Calculated properties

FeCoNi in P2/m (-0.8% uniaxial strain along [001]) was studied in MACE-MPA-0 (machine-learned potential), where its cell volume per atom equals 11.3 Å³/atom.
cubic barium zirconate (-1.5% (001) biaxial strain) was studied in rSCAN, where its calculated Eg^dir equals 3.997 eV. In experiments on unstrained BaZrO3 (cubic perovskite, Pm-3m), the smallest direct gap is 4.89 eV (UV-visible transmittance).